Calculated properties

optB88-vdW run on β-cristobalite SiO2 in I-42d, ε_biax = +4.5% in the (110) plane (remark: without LO-TO splitting) finished: highest Γ-point phonon frequency = 1085 1/cm [experimental value: unstrained SiO2 (rutile (stishovite), P42/mnm): highest zone-centre phonon 967 cm⁻¹ (Raman scattering)]
PET-OMat-S (machine-learned potential) run on RuPd2NiGe2 in P-4m2, uniaxial strain ∥ [001]: +1% (remark: without LO-TO splitting) finished: highest Γ-point phonon frequency = 267 1/cm
PET-OMat-S (machine-learned potential) run on CrSi2 in Fddd (remark: without LO-TO splitting) finished: highest Γ-point phonon frequency = 489 1/cm [experimental value: CrSi2 (P6222): highest zone-centre phonon 456 cm⁻¹ (the highest Raman-active mode, at 295 K, by Raman spectroscopy, on a single crystal)]
r2SCAN run on Ca2V2O7 in P-1, +1.5% uniaxial strain along [010] (remark: without LO-TO splitting) finished: highest Γ-point phonon frequency = 936 1/cm
PET-OMAD-S+D3(BJ) (machine-learned potential) run on As4Se3Te3 in Cm, -3% biaxial strain parallel to (100), zero out-of-plane strain (remark: without LO-TO splitting) finished: highest Γ-point phonon frequency = 235 1/cm
r2SCAN run on NaCaLuH6 in P-6, ε_biax = -1% in the (0001) plane (remark: without LO-TO splitting) finished: highest Γ-point phonon frequency = 1273 1/cm
HSE06 run on PbTa2O6 in P4/mmm (remark: without LO-TO splitting) finished: highest Γ-point phonon frequency = 894 1/cm
PET-OMAD-S (machine-learned potential) run on Sc2ZrIn in P4/mmm, +2% biaxial strain in the (001) plane, other dimensions held (remark: doubtful: it relaxed to a cell whose proportions differ from the given one's by over 8%; without LO-TO splitting) finished: highest Γ-point phonon frequency = 173 1/cm